formula; space group; functional; mean atomic volume [Å³/atom]; experimental value
Sn2Pt; Pnnm; r²SCAN; 23.3; Sn2Pt (Fm-3m): volume 22.25 Å³/atom (diffraction)
HgBa2AsSb; P2_1/m; BLYP; 40.5; -